Relaxed structures from a DFT study of Fe on Pb's site in PbZrO3 (Pbam)

They can include metastable forms and reference structures, such as a clean host or a free molecule. Learned potentials proposed many of the starting structures, and made any amorphous part.

A periodic cell (FeO96Pb31Zr32, charge -2, atomic moments summing to 2.1 μB), relaxed in r2SCAN:
160
Lattice="0 11.8259 -8.2202 0 -11.8259 -8.2202 -11.8314 0 -8.2202" pbc="T T T"
O -8.866 0.016 -22.41
O -10.471 -1.824 -20.554
Pb -10.677 1.504 -20.592
O -10.226 4.091 -20.582
O -5.95 -0.03 -18.873
O -8.875 0.021 -18.632
Zr -10.291 -1.452 -18.512
Zr -7.45 1.486 -18.505
Zr -10.407 4.452 -18.516
Zr -10.373 -7.397 -18.402
O -5.674 2.755 -18.365
O -11.624 2.814 -18.25
O -8.666 3.124 -18.287
O -9.032 -3.06 -18.239
O -6.086 -2.831 -18.223
Fe -11.625 -9.325 -16.441
Pb -7.532 -7.399 -16.442
O -9.804 -6.861 -16.441
O -7.661 -4.758 -16.441
Pb -10.069 -4.355 -16.439
Pb -7.095 -1.525 -16.439
O -10.657 -1.146 -16.441
O -4.699 -1.111 -16.441
O -1.332 1.013 -16.441
O -7.074 1.229 -16.44
Pb -10.623 1.534 -16.441
Pb -4.682 1.62 -16.44
Pb -7.675 4.417 -16.441
O -10.049 4.756 -16.441
O -7.7 7.029 -16.441
Pb -10.085 7.506 -16.439
O -10.653 10.568 -16.441
O -6.082 -2.834 -14.66
O -8.593 -8.638 -14.592
O -9.028 -3.057 -14.643
O -3.148 -3.082 -14.615
O -0.188 -2.834 -14.578
O -11.622 2.812 -14.631
O -8.663 3.127 -14.592
O -2.723 3.132 -14.568
O -9.053 8.759 -14.635
O -11.559 -9.106 -14.532
Zr -10.372 -7.397 -14.48
O -5.673 2.755 -14.516
Zr -7.465 -10.345 -14.402
Zr -4.484 -7.372 -14.385
Zr -7.341 -4.431 -14.376
Zr -10.29 -1.452 -14.369
Zr -4.37 -1.438 -14.377
Zr -7.45 1.486 -14.376
Zr -1.505 1.464 -14.425
Zr -10.408 4.452 -14.365
Zr -4.504 4.467 -14.39
Zr -7.342 7.388 -14.377
Zr -10.294 10.412 -14.403
O -5.95 -5.94 -14.24
O -8.876 0.023 -14.249
O -2.985 0.027 -14.152
O -5.962 5.89 -14.191
O -3.011 5.951 -14.074
O -8.907 -5.862 -13.967
O -2.983 -5.894 -14.018
O -5.951 -0.031 -14.008
O -0.046 -0.048 -13.963
O -8.902 5.944 -14.004
Pb -7.743 -7.392 -12.375
Pb -4.755 1.517 -12.372
Pb -1.811 4.372 -12.361
Pb -4.755 -10.307 -12.29
O -7.257 -10.003 -12.343
O -4.26 -7.752 -12.342
Pb -1.81 -7.452 -12.301
Pb -10.03 -4.435 -12.311
Pb -4.112 -4.428 -12.331
O -1.653 -4.109 -12.323
O -7.545 -4.044 -12.324
O -10.47 -1.825 -12.327
O -4.612 -1.847 -12.327
Pb -1.15 -1.463 -12.346
Pb -7.1 -1.415 -12.328
Pb -10.677 1.504 -12.29
O -7.257 1.823 -12.318
O -1.328 1.86 -12.316
O -10.226 4.093 -12.3
O -4.26 4.075 -12.319
Pb -7.743 4.433 -12.288
Pb -10.032 7.389 -12.347
Pb -4.111 7.398 -12.325
O -7.545 7.782 -12.337
O -4.613 9.978 -12.334
Pb -7.099 10.41 -12.329
O -8.9 -5.885 -10.657
O -0.008 -0.004 -10.657
O -8.906 5.963 -10.695
O -3.009 -5.877 -10.59
O -5.945 -0.015 -10.64
O -2.982 5.931 -10.642
O -5.959 -5.933 -10.47
O -8.863 0.012 -10.473
O -2.969 0.018 -10.416
O -5.949 5.888 -10.421
O -0.02 5.895 -10.419
Zr -4.504 -7.36 -10.27
O -0.03 -5.973 -10.323
Zr -1.408 -4.454 -10.281
Zr -7.342 -4.439 -10.283
Zr -10.294 -1.414 -10.257
Zr -4.387 -1.444 -10.289
Zr -7.466 1.481 -10.259
Zr -1.528 1.463 -10.282
Zr -4.484 4.454 -10.276
Zr -7.342 7.395 -10.285
Zr -1.424 7.374 -10.282
Zr -4.37 10.388 -10.284
Zr -1.505 -10.361 -10.236
O -2.725 -8.696 -10.092
O -0.171 -2.826 -10.069
O -11.561 2.721 -10.131
O -8.596 3.185 -10.069
O -0.191 8.994 -10.083
O -9.058 -3.071 -10.028
O -3.15 -3.07 -10.044
O -6.086 -2.844 -9.984
O -5.688 2.796 -10.048
O -2.74 3.116 -10.032
O -3.153 8.74 -10.048
Pb -1.687 -7.394 -8.22
O -4.416 -7.241 -8.22
O -1.733 -4.572 -8.22
Pb -4.132 -4.317 -8.217
Pb -1.196 -1.582 -8.219
Pb -7.111 -1.53 -8.219
O -4.729 -1.129 -8.221
O -1.165 1.148 -8.22
O -7.075 1.153 -8.22
Pb -4.687 1.53 -8.221
Pb -1.726 4.39 -8.221
O -4.131 4.772 -8.22
O -1.776 7.071 -8.22
Pb -4.169 7.471 -8.219
Pb -1.181 10.286 -8.219
O -6.081 -2.847 -6.458
O -3.146 -3.067 -6.398
O -0.167 -2.828 -6.372
O -5.684 2.794 -6.392
O -2.737 3.119 -6.408
Zr -1.407 -4.454 -6.158
Zr -4.387 -1.444 -6.151
Zr -1.527 1.463 -6.159
Zr -1.423 7.375 -6.158
O -0.031 -5.975 -6.119
O -2.97 0.02 -6.025
O -0.021 5.893 -6.022
O -5.947 -0.018 -5.802
O -0.008 -0.005 -5.784
O -1.653 -4.11 -4.118
Pb -1.15 -1.462 -4.092
O -1.328 1.859 -4.125
O -0.043 -0.047 -2.479
O -2.982 0.023 -2.288

A periodic cell (FeO96Pb31Zr32, charge -3, atomic moments summing to 1.3 μB), relaxed in r2SCAN:
160
Lattice="0 11.8259 -8.2202 0 -11.8259 -8.2202 -11.8314 0 -8.2202" pbc="T T T"
O -8.877 0.044 -22.433
O -10.462 -1.81 -20.555
Pb -10.682 1.542 -20.601
O -10.227 4.088 -20.602
O -5.956 -0.026 -18.87
O -8.876 0.034 -18.622
Zr -10.29 -1.437 -18.519
Zr -7.454 1.496 -18.51
Zr -10.408 4.455 -18.539
O -5.666 2.749 -18.411
Zr -10.365 -7.435 -18.259
O -9.017 -3.039 -18.266
O -11.618 2.811 -18.261
O -8.671 3.129 -18.292
O -6.078 -2.811 -18.231
Fe -11.671 -9.218 -16.44
Pb -7.452 -7.337 -16.441
O -9.669 -6.652 -16.441
O -7.613 -4.682 -16.44
Pb -10.067 -4.297 -16.44
Pb -7.088 -1.53 -16.44
O -10.656 -1.154 -16.44
O -4.693 -1.113 -16.44
O -1.284 0.974 -16.44
O -7.067 1.271 -16.441
Pb -10.623 1.551 -16.44
Pb -4.694 1.671 -16.44
Pb -7.699 4.434 -16.441
O -10.063 4.74 -16.441
O -7.711 7.016 -16.441
Pb -10.078 7.52 -16.44
O -10.667 10.562 -16.441
O -6.074 -2.813 -14.651
O -9.022 8.792 -14.678
O -8.558 -8.607 -14.599
Zr -10.365 -7.435 -14.622
O -3.14 -3.073 -14.604
O -9.014 -3.037 -14.616
O -0.181 -2.836 -14.561
O -11.616 2.811 -14.619
O -8.67 3.13 -14.588
O -11.605 -9.096 -14.541
O -5.666 2.749 -14.471
O -2.74 3.131 -14.52
Zr -7.451 -10.343 -14.409
Zr -4.463 -7.36 -14.379
O -11.83 -5.947 -14.367
Zr -7.329 -4.415 -14.373
Zr -10.289 -1.437 -14.361
Zr -4.37 -1.434 -14.376
Zr -7.454 1.496 -14.371
Zr -1.503 1.464 -14.44
Zr -4.507 4.485 -14.386
Zr -7.347 7.396 -14.376
Zr -10.288 10.418 -14.399
O -5.947 -5.939 -14.266
O -8.876 0.034 -14.259
Zr -10.408 4.455 -14.342
O -5.949 5.914 -14.203
O -3.001 0.041 -14.145
O -3.005 5.962 -14.102
O -2.987 -5.876 -14.029
O -8.884 -5.835 -13.964
O -0.055 -0.051 -13.96
O -5.957 -0.027 -14.011
O -8.92 5.967 -13.994
Pb -7.78 -7.39 -12.428
Pb -10.039 -4.484 -12.374
Pb -4.745 1.538 -12.39
Pb -1.796 4.353 -12.389
Pb -4.745 -10.287 -12.271
O -7.27 -10.012 -12.35
O -4.257 -7.735 -12.343
Pb -1.795 -7.472 -12.271
Pb -4.092 -4.404 -12.309
O -1.645 -4.112 -12.316
O -7.525 -4.028 -12.318
O -10.462 -1.811 -12.326
O -4.621 -1.84 -12.324
Pb -1.139 -1.461 -12.346
Pb -7.096 -1.404 -12.339
Pb -10.682 1.543 -12.28
O -7.27 1.814 -12.311
O -1.323 1.863 -12.311
O -10.228 4.089 -12.279
O -4.257 4.091 -12.317
Pb -10.04 7.341 -12.286
Pb -4.091 7.423 -12.35
O -7.525 7.798 -12.343
O -4.621 9.986 -12.336
Pb -7.096 10.422 -12.319
Pb -7.78 4.436 -12.233
O -8.919 -5.861 -10.667
O -0.014 -0.003 -10.65
O -8.884 5.99 -10.697
O -3.005 -5.864 -10.56
O -5.958 -0.024 -10.63
O -2.987 5.949 -10.632
O -5.949 -5.912 -10.459
O -8.875 0.041 -10.45
O -2.976 0.03 -10.417
O -5.948 5.888 -10.394
O -0.029 5.887 -10.425
Zr -4.507 -7.341 -10.275
O -0.001 -5.948 -10.293
Zr -1.389 -4.458 -10.276
Zr -7.347 -4.431 -10.284
Zr -10.288 -1.408 -10.262
Zr -4.391 -1.434 -10.287
Zr -7.451 1.483 -10.252
Zr -1.524 1.46 -10.278
Zr -4.464 4.466 -10.282
Zr -7.33 7.411 -10.288
Zr -1.419 7.373 -10.288
Zr -4.37 10.392 -10.284
Zr -1.503 -10.361 -10.22
O -2.739 -8.695 -10.14
O -3.156 -3.06 -10.065
O -0.164 -2.813 -10.088
O -11.605 2.73 -10.12
O -8.559 3.218 -10.062
O -3.144 8.75 -10.058
O -0.184 8.992 -10.1
O -9.025 -3.036 -9.984
O -6.068 -2.855 -9.956
O -5.672 2.803 -10.048
O -2.727 3.125 -10.04
Pb -1.678 -7.388 -8.221
O -4.462 -7.335 -8.221
O -1.713 -4.465 -8.22
Pb -4.124 -4.284 -8.219
Pb -1.189 -1.609 -8.22
Pb -7.12 -1.534 -8.219
O -4.707 -1.115 -8.22
O -7.054 1.167 -8.22
O -1.169 1.171 -8.22
Pb -4.67 1.538 -8.221
Pb -1.716 4.393 -8.221
O -4.119 4.768 -8.22
O -1.768 7.079 -8.22
Pb -4.155 7.472 -8.219
Pb -1.175 10.283 -8.22
O -6.065 -2.856 -6.486
O -3.154 -3.058 -6.376
O -0.163 -2.814 -6.353
O -5.67 2.802 -6.392
O -2.724 3.127 -6.4
Zr -1.389 -4.459 -6.164
Zr -4.391 -1.433 -6.153
Zr -1.523 1.461 -6.162
Zr -1.419 7.374 -6.152
O -2.975 0.031 -6.023
O -0.029 5.887 -6.016
O -5.959 -0.025 -5.811
O -0.013 -0.004 -5.79
O -1.646 -4.112 -4.125
Pb -1.138 -1.46 -4.094
O -1.322 1.863 -4.129
O -0.054 -0.05 -2.481
O -2.999 0.038 -2.293

A periodic cell (FeO96Pb31Zr32, charge +1, atomic moments summing to 2.9 μB), relaxed in r2SCAN:
160
Lattice="0 11.8259 -8.2202 0 -11.8259 -8.2202 -11.8314 0 -8.2202" pbc="T T T"
Zr -10.316 -1.411 -22.621
O -8.872 -0.011 -22.324
O -10.532 -1.873 -20.537
Pb -10.651 1.42 -20.518
O -10.266 4.048 -20.546
O -5.947 -0.012 -18.887
O -8.917 0.023 -18.703
Zr -10.314 -1.467 -18.494
Zr -7.463 1.456 -18.492
Zr -10.432 4.448 -18.491
O -11.649 2.793 -18.25
O -5.737 2.792 -18.251
O -8.683 3.101 -18.285
O -6.097 -2.852 -18.232
O -9.036 -3.039 -18.146
Fe -11.471 -9.209 -16.44
O -10.427 -7.645 -16.44
O -7.662 -4.8 -16.44
Pb -10.039 -4.324 -16.438
Pb -7.166 -1.567 -16.439
O -10.679 -1.111 -16.44
O -4.773 -1.116 -16.44
O -7.126 1.142 -16.44
Pb -10.627 1.535 -16.441
Pb -4.71 1.51 -16.44
Pb -7.69 4.38 -16.441
O -10.081 4.733 -16.44
O -7.707 7.11 -16.44
Pb -10.113 7.499 -16.439
O -10.604 10.556 -16.44
O -3.145 -3.074 -14.66
O -9.034 -3.037 -14.734
O -11.582 -9.112 -14.622
O -6.093 -2.855 -14.649
O -11.646 2.791 -14.629
O -5.734 2.791 -14.629
O -8.681 3.103 -14.594
O -2.756 3.109 -14.573
O -8.604 -8.64 -14.52
O -9.124 8.71 -14.545
Zr -7.497 -10.356 -14.398
Zr -4.497 -7.381 -14.383
Zr -7.352 -4.459 -14.39
Zr -10.314 -1.467 -14.385
Zr -4.409 -1.482 -14.393
Zr -7.462 1.456 -14.388
Zr -10.431 4.448 -14.389
Zr -4.527 4.428 -14.373
Zr -7.366 7.36 -14.371
Zr -10.368 -7.339 -14.305
O -2.988 0.019 -14.307
Zr -1.561 1.444 -14.331
O -5.993 -5.977 -14.234
O -8.983 -5.862 -14.156
O -8.918 0.024 -14.177
O -5.968 5.88 -14.201
O -3.011 -5.897 -13.99
O -0.068 -0.064 -13.962
O -5.948 -0.013 -13.994
O -8.92 5.915 -14.038
O -3.014 5.917 -14.019
O -7.62 -4.105 -12.351
Pb -10.651 1.421 -12.363
Pb -1.813 4.444 -12.374
Pb -10.058 7.449 -12.441
Pb -4.133 7.383 -12.36
Pb -7.11 10.371 -12.366
Pb -4.783 -10.378 -12.319
O -7.212 -9.943 -12.331
O -4.357 -7.771 -12.337
Pb -7.67 -7.455 -12.332
Pb -1.813 -7.382 -12.288
Pb -4.133 -4.443 -12.295
O -1.65 -4.103 -12.32
O -10.533 -1.874 -12.343
O -4.58 -1.821 -12.337
Pb -7.11 -1.454 -12.291
Pb -1.176 -1.498 -12.333
Pb -4.783 1.448 -12.342
O -1.337 1.846 -12.333
O -7.212 1.883 -12.329
O -10.267 4.049 -12.334
O -4.359 4.055 -12.322
Pb -7.67 4.37 -12.329
O -7.62 7.721 -12.309
O -4.58 10.006 -12.323
Pb -10.058 -4.376 -12.217
O -0.032 -0.022 -10.666
O -3.01 5.926 -10.67
O -8.918 -5.913 -10.622
O -3.013 -5.91 -10.639
O -8.87 -0.014 -10.557
O -5.937 0.015 -10.649
O -5.966 -5.944 -10.459
O -8.982 5.963 -10.505
O -0.111 -6.024 -10.398
O -2.977 0.001 -10.411
Zr -10.368 4.487 -10.355
O -5.992 5.851 -10.424
O -0.042 5.893 -10.423
Zr -4.527 -7.398 -10.286
Zr -7.366 -4.466 -10.289
Zr -1.43 -4.46 -10.278
Zr -4.39 -1.462 -10.291
Zr -10.317 -1.411 -10.258
Zr -7.497 1.47 -10.263
Zr -1.549 1.464 -10.27
Zr -4.497 4.445 -10.277
Zr -7.352 7.367 -10.27
Zr -1.459 7.364 -10.272
Zr -4.409 10.344 -10.266
O -2.757 -8.718 -10.084
O -9.127 -3.118 -10.115
O -6.144 -2.819 -10.075
O -8.606 3.184 -10.14
O -3.168 -3.101 -10.043
O -0.173 -2.866 -9.997
O -11.583 2.715 -10.038
O -2.796 3.083 -10.023
O -3.149 8.749 -10.003
O -0.219 8.985 -10.028
O -5.766 2.843 -9.937
O -1.032 -10.439 -8.22
Pb -1.865 -7.303 -8.22
O -4.225 -7.077 -8.22
O -1.828 -4.754 -8.219
Pb -4.199 -4.342 -8.219
Pb -7.122 -1.568 -8.219
Pb -1.221 -1.541 -8.219
O -4.772 -1.196 -8.22
O -7.179 1.136 -8.22
O -1.191 1.131 -8.22
Pb -4.714 1.522 -8.22
Pb -7.484 4.295 -8.22
Pb -1.755 4.379 -8.22
O -4.159 4.795 -8.22
O -1.802 7.023 -8.22
Pb -4.201 7.446 -8.219
Pb -1.174 10.25 -8.218
O -5.764 2.841 -6.503
O -3.165 -3.099 -6.398
O -0.17 -2.868 -6.443
O -6.141 -2.821 -6.364
O -2.792 3.086 -6.414
O -0.216 8.983 -6.411
Zr -1.429 -4.46 -6.161
Zr -1.548 1.464 -6.17
Zr -1.459 7.365 -6.166
Zr -4.389 -1.462 -6.149
O -0.112 -6.025 -6.04
O -2.978 0.003 -6.029
O -0.045 5.89 -6.017
O -5.938 0.014 -5.791
O -0.033 -0.024 -5.773
O -1.65 -4.104 -4.119
Pb -1.177 -1.499 -4.104
O -1.337 1.847 -4.107
O -0.068 -0.063 -2.478
O -2.987 0.018 -2.132
Zr -1.561 1.444 -2.108

A periodic cell (FeO96Pb31Zr32, charge +3, atomic moments summing to 2.9 μB), relaxed in r2SCAN:
160
Lattice="0 11.8259 -8.2202 0 -11.8259 -8.2202 -11.8314 0 -8.2202" pbc="T T T"
O -8.881 0.008 -22.386
Pb -10.736 1.576 -20.634
O -10.188 4.101 -20.566
O -10.538 -1.819 -20.534
O -5.92 -0.011 -18.875
O -11.81 5.95 -18.69
O -8.842 -0.045 -18.62
Zr -10.364 -7.314 -18.493
Zr -10.298 -1.467 -18.49
Zr -7.458 1.467 -18.494
Zr -10.419 4.447 -18.52
O -9.104 -3.164 -18.285
O -11.677 2.826 -18.318
O -5.741 2.804 -18.251
O -8.715 3.079 -18.264
O -6.123 -2.835 -18.221
Pb -10.631 1.477 -16.593
O -10.054 -7.035 -16.471
O -7.741 -4.814 -16.451
Pb -7.104 -1.537 -16.455
O -4.719 -1.11 -16.452
O -1.515 1.19 -16.477
Pb -7.636 4.382 -16.515
O -10.077 4.765 -16.452
Pb -10.088 -4.356 -16.403
O -10.617 -1.156 -16.401
O -7.136 1.172 -16.419
Pb -4.696 1.498 -16.447
O -7.746 7.041 -16.416
Pb -10.087 7.493 -16.399
O -10.622 10.428 -16.428
Pb -7.571 -7.297 -16.304
O -3.091 -3.018 -14.662
O -6.047 -2.886 -14.676
O -8.983 -2.981 -14.63
O -0.191 -2.86 -14.552
O -11.515 2.728 -14.599
O -8.588 3.192 -14.595
O -8.601 -8.624 -14.536
Zr -10.431 -7.438 -14.451
Zr -1.488 1.465 -14.482
O -5.642 2.727 -14.529
O -2.732 3.144 -14.52
O -9.107 8.689 -14.508
Zr -7.486 -10.367 -14.421
O -11.692 -9.004 -14.408
Zr -4.499 -7.374 -14.392
O -6.074 -6.056 -14.407
Zr -7.352 -4.436 -14.367
Zr -10.33 -1.489 -14.352
Zr -4.384 -1.472 -14.394
Zr -7.447 1.495 -14.364
Zr -10.377 4.529 -14.441
Zr -4.473 4.46 -14.387
Zr -7.341 7.392 -14.385
Zr -10.301 10.418 -14.407
O -3.102 0.117 -14.165
O -6.013 5.816 -14.209
O -0.098 -0.082 -14.064
O -3.047 -5.852 -14.014
O -8.952 -5.85 -14.044
O -6.046 -0.082 -14.035
O -9.166 0.315 -14.007
O -8.922 5.908 -13.961
O -2.992 5.941 -14.014
Pb -10.741 1.627 -12.856
Pb -4.606 1.482 -12.56
Pb -7.59 4.476 -12.497
Pb -4.822 -10.345 -12.378
Pb -7.727 -7.454 -12.402
Pb -1.163 -1.466 -12.353
O -10.239 3.826 -12.363
Pb -1.765 4.334 -12.422
Pb -10.042 7.542 -12.387
O -7.252 -9.989 -12.334
O -4.354 -7.701 -12.342
Pb -1.803 -7.373 -12.332
Pb -10.084 -4.609 -12.344
Pb -4.117 -4.472 -12.278
O -7.476 -4.129 -12.333
O -1.669 -4.088 -12.312
O -10.574 -1.795 -12.304
O -4.647 -1.837 -12.326
Pb -7.045 -1.533 -12.338
O -1.393 1.754 -12.317
O -7.252 1.851 -12.31
O -4.295 4.051 -12.327
Pb -4.146 7.369 -12.263
O -7.55 7.715 -12.325
O -4.594 9.951 -12.336
Pb -7.119 10.422 -12.314
O -8.902 -5.9 -10.651
O -8.813 5.746 -10.672
O -2.943 5.907 -10.65
O -2.998 -5.892 -10.631
O -6.052 -0.121 -10.585
O -0.047 -6.011 -10.466
O -0.035 -0.046 -10.526
O -3.014 -0.003 -10.389
O -11.623 0.204 -10.414
O -5.866 5.955 -10.417
Zr -1.605 -10.368 -10.271
Zr -4.511 -7.397 -10.293
O -5.923 -5.941 -10.34
Zr -7.337 -4.486 -10.279
Zr -1.419 -4.469 -10.278
Zr -10.336 -1.613 -10.266
Zr -4.391 -1.486 -10.267
O -9.052 0.14 -10.314
Zr -1.579 1.446 -10.299
Zr -7.274 1.479 -10.29
Zr -4.476 4.448 -10.288
Zr -1.449 7.345 -10.276
Zr -7.343 7.368 -10.292
Zr -4.378 10.351 -10.298
O -2.722 -8.691 -10.156
Fe -10.325 1.441 -10.153
O -3.19 8.694 -10.05
O -0.278 9.092 -10.118
O -9.011 -3.08 -10.043
O -3.124 -3.084 -9.993
O -6.072 -2.889 -9.987
O -0.165 -2.879 -9.985
O -11.581 2.721 -10.021
O -9.024 2.704 -9.999
O -5.822 2.892 -9.965
O -2.803 3.079 -10.021
Pb -4.172 -4.385 -8.25
Pb -7.116 -1.525 -8.261
Pb -1.217 -1.531 -8.294
Pb -1.76 4.387 -8.271
Pb -1.754 -7.459 -8.222
O -4.113 -7.142 -8.215
O -1.759 -4.832 -8.22
O -4.765 -1.122 -8.215
O -7.064 1.109 -8.201
O -1.203 1.19 -8.203
Pb -4.679 1.504 -8.163
O -4.114 4.768 -8.226
O -1.752 7.053 -8.225
Pb -4.191 7.441 -8.212
Pb -1.198 10.288 -8.138
O -3.11 -3.054 -6.465
O -6.091 -2.862 -6.447
O -5.691 2.771 -6.386
O -2.736 3.141 -6.364
O -0.204 -2.772 -6.328
Zr -1.445 -4.477 -6.177
Zr -4.416 -1.507 -6.161
Zr -1.637 1.443 -6.205
Zr -1.446 7.377 -6.155
O -0.017 -5.932 -5.998
O -3.031 0.026 -6.031
O -0.05 5.863 -5.986
O -5.956 -0.018 -5.76
O -0.03 0.044 -5.778
Pb -1.226 -1.643 -4.169
O -1.661 -4.04 -4.123
O -1.187 1.846 -4.136
O -2.901 -0.068 -2.304

A periodic cell (FeO96Pb31Zr32, atomic moments summing to 3.9 μB), relaxed in r2SCAN:
160
Lattice="0 11.8259 -8.2202 0 -11.8259 -8.2202 -11.8314 0 -8.2202" pbc="T T T"
O -8.84 -0.001 -22.341
Pb -10.64 1.487 -20.607
O -10.496 -1.861 -20.54
O -10.197 4.065 -20.53
O -5.912 -0.013 -18.884
O -8.856 0.007 -18.669
O -11.829 5.912 -18.644
Zr -10.281 -1.445 -18.5
Zr -7.428 1.464 -18.492
Zr -10.399 4.459 -18.484
O -9.014 -3.048 -18.166
O -6.062 -2.854 -18.217
O -11.629 2.822 -18.232
O -5.701 2.804 -18.246
O -8.66 3.096 -18.248
Fe -11.275 -9.352 -16.44
O -10.202 -7.462 -16.44
Pb -7.657 -7.458 -16.442
O -7.664 -4.818 -16.439
Pb -10.043 -4.302 -16.438
Pb -7.131 -1.547 -16.438
O -10.639 -1.126 -16.439
O -4.727 -1.11 -16.439
O -7.072 1.141 -16.439
Pb -10.599 1.547 -16.44
Pb -4.674 1.515 -16.439
Pb -7.658 4.377 -16.44
O -10.042 4.77 -16.439
O -7.679 7.134 -16.439
Pb -10.079 7.498 -16.437
O -10.577 10.571 -16.439
O -3.122 -3.078 -14.656
O -9.011 -3.045 -14.714
O -6.058 -2.858 -14.663
O -11.624 2.819 -14.645
O -5.698 2.802 -14.631
O -8.656 3.099 -14.629
O -2.714 3.125 -14.576
O -11.517 -9.112 -14.536
O -8.582 -8.66 -14.495
O -9.092 8.714 -14.54
Zr -7.45 -10.347 -14.396
Zr -4.479 -7.383 -14.389
Zr -7.328 -4.449 -14.386
Zr -4.377 -1.47 -14.386
Zr -10.28 -1.445 -14.377
Zr -7.429 1.463 -14.388
Zr -1.527 1.454 -14.364
Zr -4.485 4.439 -14.378
Zr -10.399 4.46 -14.395
Zr -7.325 7.364 -14.373
Zr -10.281 10.417 -14.402
Zr -10.374 -7.33 -14.317
O -2.946 0.011 -14.276
O -5.947 -5.957 -14.23
O -8.859 0.009 -14.21
O -5.916 5.899 -14.227
O -8.92 -5.886 -14.106
O -2.976 -5.9 -13.998
O -0.031 -0.06 -13.972
O -5.913 -0.014 -13.995
O -8.872 5.918 -14.042
O -2.983 5.93 -14.006
Pb -4.747 -10.349 -12.355
Pb -7.674 -7.441 -12.352
Pb -1.789 4.442 -12.355
Pb -10.02 7.466 -12.449
Pb -7.083 10.395 -12.361
O -7.195 -9.96 -12.322
O -4.301 -7.755 -12.332
Pb -1.79 -7.385 -12.307
Pb -4.107 -4.458 -12.325
O -7.571 -4.097 -12.345
O -1.628 -4.09 -12.326
O -10.497 -1.862 -12.339
O -4.547 -1.83 -12.332
Pb -1.14 -1.477 -12.338
Pb -7.083 -1.432 -12.293
Pb -10.64 1.487 -12.272
Pb -4.748 1.476 -12.309
O -1.309 1.838 -12.33
O -7.194 1.866 -12.337
O -10.197 4.066 -12.349
O -4.301 4.071 -12.326
Pb -7.674 4.383 -12.309
Pb -4.107 7.368 -12.328
O -7.57 7.729 -12.314
O -4.547 9.996 -12.326
Pb -10.022 -4.361 -12.206
O -2.981 -5.897 -10.653
O -5.916 -0.005 -10.662
O -2.974 5.924 -10.66
O -8.871 -5.909 -10.616
O -0.006 -0.024 -10.645
O -8.918 5.938 -10.554
O -8.838 -0.005 -10.539
O -0.08 -6.003 -10.41
O -5.914 -5.925 -10.431
O -2.963 0.022 -10.404
O -5.943 5.873 -10.427
Zr -4.485 -7.388 -10.28
Zr -7.326 -4.462 -10.284
Zr -1.411 -4.444 -10.28
Zr -4.358 -1.462 -10.289
Zr -10.281 -1.409 -10.256
Zr -7.45 1.479 -10.263
Zr -1.509 1.468 -10.275
Zr -4.479 4.442 -10.27
Zr -10.375 4.496 -10.342
Zr -7.328 7.376 -10.272
Zr -1.423 7.379 -10.267
Zr -4.378 10.356 -10.271
O -8.586 3.164 -10.165
O -2.716 -8.703 -10.081
O -9.096 -3.115 -10.118
O -6.105 -2.814 -10.054
O -11.519 2.716 -10.124
O -3.128 -3.088 -10.02
O -0.141 -2.865 -9.998
O -5.691 2.795 -10.025
O -2.752 3.095 -10.027
O -3.127 8.744 -10.005
O -0.188 8.999 -10.039
O -1.102 -10.521 -8.219
Pb -1.768 -7.357 -8.22
O -4.146 -7.071 -8.219
O -1.789 -4.78 -8.219
Pb -4.16 -4.366 -8.218
Pb -7.081 -1.558 -8.217
Pb -1.181 -1.529 -8.218
O -4.744 -1.152 -8.219
O -1.163 1.138 -8.219
O -7.118 1.162 -8.219
Pb -4.665 1.526 -8.22
Pb -1.722 4.372 -8.219
O -4.134 4.769 -8.219
O -1.767 7.032 -8.219
Pb -4.174 7.455 -8.218
Pb -1.153 10.296 -8.218
O -3.124 -3.086 -6.421
O -0.136 -2.868 -6.442
O -6.101 -2.816 -6.385
O -5.686 2.791 -6.412
O -2.748 3.098 -6.409
O -0.184 8.996 -6.399
Zr -1.411 -4.444 -6.158
Zr -1.508 1.468 -6.163
Zr -1.423 7.38 -6.171
Zr -4.358 -1.463 -6.148
O -0.082 -6.006 -6.028
O -2.965 0.025 -6.033
O 0 5.909 -6.015
O -5.917 -0.007 -5.777
O -0.008 -0.027 -5.794
O -1.628 -4.09 -4.113
Pb -1.141 -1.477 -4.095
O -1.31 1.838 -4.109
O -0.03 -0.059 -2.466
O -2.945 0.01 -2.162
Zr -1.527 1.454 -2.074
